First-principles data

HfNi₄Cu (space group F4̄3m) was studied in DFT (r2SCAN), where its shear modulus μ equals 94.2 GPa, its Young modulus equals 245 GPa, its lateral contraction ratio ν equals 0.30, its calculated density equals 10.8 g/cm^3, its bulk modulus (K) equals 202 GPa and its Ranganathan–Ostoja-Starzewski anisotropy index equals 0.07. Within DFT (r2SCAN), ZrCoSn (space group P-62m) is found to have a mean atomic volume of 17.6 Å^3/atom. Experiment gives it a volume of 17.48 Å³/atom (diffraction). Within DFT (r2SCAN), Pa₂ZnAl₃ (space group P6₃/mmc) is found to have an ε″ (interband, 0.5 eV) of 139, an ε″ (interband, 0.75 eV) of 100, an ε″ (interband, 1 eV) of 60, an ε″ (interband, 1.25 eV) of 38, an ε″ (interband, 1.5 eV) of 34 and an ε″ (interband, 2 eV) of 20. Within r2SCAN+rVV10, KSrInAs₂ (space group C2/m) is found to have an energy offset between the first and second valence bands of 0.05 eV.